When selenium(IV) oxide (SeO2) (space group Pmc2_1, #26) (under 2 GPa) is calculated with rev-vdW-DF2, the theoretical lowest direct band-gap energy E_dir is 3.664 eV.
When rhombohedral lanthanum aluminum oxide (space group R-3c, #167) is calculated with DFT-LDA, the theoretical lowest direct band-gap energy E_dir is 3.838 eV. In the lab, it shows a band gap of 5.6 eV (perovskite).
We ran HSE on AgAlS2O8 (space group C2/m, #12) and found that its theoretical lowest direct band-gap energy E_dir is 5.869 eV and its median optical excitation energy is 14.68 eV.
We ran HSE06+D3 on gallium monosulfide (GaS) (space group R-3m, #166) and found that its theoretical lowest direct band-gap energy E_dir is 2.680 eV and its hole effective mass mh* harmonically averaged over directions is 0.520 m_e. As measured, GaS (3-layer polytype, R-3m) has a band gap of 2.55 eV (film, room-temperature photoluminescence).
When bismuth oxide fluoride (BiOF) (space group R-3m, #166) is calculated with HSE06+D3(BJ), the theoretical lowest direct band-gap energy E_dir is 4.218 eV. As measured, BiOF (P4/nmm) has a band gap of 3.93 eV (powder, diffuse reflectance).
We ran r²SCAN on rutile germanium oxide (space group P4_2/mnm, #136) (uniaxial strain ε = -0.5% along [100]) and found that its theoretical lowest direct band-gap energy E_dir is 2.433 eV. Measurements on unstrained GeO2 (rutile, P42/mnm) find a band gap of 4.68 eV (10 K, optical absorption).
We ran DD-RSH-CAM on β-zinc pyrovanadate (+5.4% [010]/[100] shear strain) and found that its theoretical lowest direct band-gap energy E_dir is 5.571 eV.
When In2Al4As3P3 (space group P3m1, #156) ((0001)-plane biaxial strain: -0.75%) is calculated with GGA-PBEsol, the theoretical lowest direct band-gap energy E_dir is 0.978 eV.